Simulation summary

HSE06 run on tetragonal PdSrSe (#109) finished: computed bandgap energy = 0.66 eV
PBEsol run on La2Fe17 (R-3m) finished: E_f = 0.09 eV per atom
r2SCAN run on cubic BaKP (#216), -1.2% (110) biaxial strain finished: total energy per atom referenced to zero strain = 1.649 meV per atom, average in-plane stress (tensile positive) = -0.539 GPa
MEAM (force field) run on hexagonal FeCr3 (#194) finished: G_VRH = 32.49 GPa, E_VRH = 92.02 GPa, second-order elastic constant C11 = 229.5 GPa, second-order elastic constant C12 = 173.6 GPa, second-order elastic constant C13 = 144.3 GPa, second-order elastic constant C33 = 261.9 GPa
PBEsol+SOC run on cubic GaPdV6 (#200) finished: density of states within about 0.2 eV of the Fermi energy = 1.700 states/eV per atom, largest on-site spin moment = 0.078 μB, largest absolute orbital contribution to an atom's magnetic moment = 0.003 μB
r2SCAN run on LaPt4CuGa2 (C2/m), +0.75% biaxial strain in the (001) plane finished: V/N = 17.6 Å³ per atom
MACE-MPA-0 (machine-learned potential) run on tetragonal PtMoTi2 (#123) finished: G_VRH = 66.14 GPa, E_VRH = 176.4 GPa, second-order elastic constant C11 = 285.8 GPa, second-order elastic constant C12 = 135.4 GPa, second-order elastic constant C13 = 112.2 GPa, second-order elastic constant C33 = 296.3 GPa
HSE06 run on rhombohedral HgMg4Se5 (#166) finished: computed bandgap energy = 0.96 eV
r2SCAN run on tetragonal La5ZnS8 (#82) finished: E_f = -2.21 eV per atom
HSEsol run on orthorhombic Lu2S3 (#62) finished: computed bandgap energy = 1.42 eV [measured: Lu2S3 (R-3c): band gap 3.2 eV]
PBEsol run on Hf4Ru5Li (P4/mmm), on the lattice of Hf4Ru5Zn finished: second-order elastic constant C44 = 51.85 GPa, Poisson's ratio (Hill) = 0.310, longitudinal acoustic velocity (polycrystalline average) = 4.646 km s⁻¹, vt (polycrystal) = 2.438 km s⁻¹, θD from the mean sound velocity = 323.1 K
OFR2 run on tetragonal Pt3Fe2Mo (#123), (001) plane strained biaxially by -2.4%, remaining dimensions unchanged finished: density of states within about 0.2 eV of the Fermi energy = 0.643 states/eV per atom, spin polarization near EF = -6.36 %, largest on-site spin moment = 2.876 μB
r²SCAN+D3(BJ) run on hexagonal HgO, (10-10) plane strained biaxially by +1.5%, remaining dimensions unchanged finished: computed bandgap energy = 1.50 eV [measured: unstrained HgO (Pnma): band gap 2.19 eV (powder, photoconductivity)]
r²SCAN+rVV10 run on monoclinic ZrPtSe3Te (#6), -1.5% axial strain in the [001] direction finished: length of lattice vector a = 6.194 Å, lattice constant b = 3.805 Å, lattice constant c = 6.178 Å, density ρ = 7.424 g/cm^3, average nearest-neighbour interatomic distance = 2.585 Å, distance from platinum to the closest atom in its first coordination shell = 2.533 Å
r2SCAN run on tetragonal ZrHfSc6Mg4 (#139), -1% (001) biaxial strain finished: strain perpendicular to the (001) plane = 1.447 %
MS0 run on Ge-III finished: computed smallest direct gap = 0.668 eV
r2SCAN run on pyrochlore Ta2Ca2O7, -0.8% axial strain in the [111] direction finished: harmonic average of the effective mass of holes over crystal directions = 1.693 m₀, total energy per atom referenced to zero strain = 0.841 meV per atom, longitudinal stress in uniaxial tension (+) or compression (−) = -2.301 GPa
PET-MAD-S 1.6 (machine-learned potential) run on monoclinic Pd3PtP (#12) finished: V/N = 15.2 Å³ per atom
HSE06 run on AgBC4PN3 (R3m), -1.2% uniaxial strain along [11-20] finished: computed smallest direct gap = 5.200 eV, total energy per atom referenced to zero strain = 0.157 meV per atom, longitudinal stress in uniaxial tension (+) or compression (−) = -0.158 GPa
r2SCAN run on rhombohedral RbBrCl2 (#166), +1% (0001) biaxial strain finished: electron effective mass m* = 1.14 m₀
rev-vdW-DF2 run on 3R graphite (C), -1.5% axial strain in the [11-20] direction finished: V/N = 8.6 Å³ per atom [measured: unstrained C (R-3m): volume 8.74 Å³/atom (diffraction)]
vdW-DF-cx run on IrGe4 (P3121), +1% uniaxial strain along [11-20] finished: density of states within about 0.4 eV of the Fermi energy = 0.232 states/eV per atom
PET-OMat-S (machine-learned potential) run on tetragonal NiPrSi (#129) (remark: without LO-TO splitting) finished: maximum zone-center phonon frequency (no LO-TO splitting) = 313 cm^-1
r2SCAN run on SnPtS2Te2 (Imm2), +2% uniaxial strain along [010], other dimensions held finished: average nearest-neighbour interatomic distance = 2.563 Å, distance from tin to the closest atom in its first coordination shell = 2.606 Å, distance from Sn to its farthest first-shell neighbor = 2.939 Å
PBEsol run on cubic Ir3CeB (#221) finished: length of lattice vector a = 4.221 Å, density ρ = 16.06 g/cm^3, average nearest-neighbour interatomic distance = 2.286 Å, distance from boron to the closest atom in its first coordination shell = 2.111 Å, distance from B to its farthest first-shell neighbor = 2.111 Å
PET-OMat-S (machine-learned potential) run on tetragonal FeRuSrP2 (#119) finished: second-order elastic constant C44 = 33.34 GPa, Poisson's ratio (Hill) = 0.262, longitudinal acoustic velocity (polycrystalline average) = 4.954 km s⁻¹, vt (polycrystal) = 2.812 km s⁻¹, θD from the mean sound velocity = 357.1 K
PET-OMAD-S (machine-learned potential) run on Sc4Sb2PS (P4/mmm) finished: second-order elastic constant C44 = 31.36 GPa, Poisson's ratio (Hill) = 0.260, longitudinal acoustic velocity (polycrystalline average) = 5.600 km s⁻¹, vt (polycrystal) = 3.188 km s⁻¹, θD from the mean sound velocity = 380.8 K
PBEsol+SOC run on orthorhombic IrB2 (#59) finished: density of states within about 0.2 eV of the Fermi energy = 0.280 states/eV per atom
optPBE-vdW run on rhombohedral Sn4CuNi2 (#166), at the lattice parameters of Ni2AuSn4 finished: density of states within about 0.2 eV of the Fermi energy = 0.455 states/eV per atom
r²SCAN+D3(BJ) run on trigonal W3NbS7Se (#156), -0.75% (0001) biaxial strain finished: density of states within about 0.4 eV of the Fermi energy = 0.204 states/eV per atom
HSE06 run on 1T-PdSe2, +1.2% axial strain in the [0001] direction finished: density of states within about 0.2 eV of the Fermi energy = 0.292 states/eV per atom, ⟨vF⟩ = 4.765 10⁵ m/s
r2SCAN run on tetragonal CuRbC2 (#131) finished: second-order elastic constant C33 = 17.92 GPa, second-order elastic constant C44 = 3.14 GPa, Poisson's ratio (Hill) = 0.303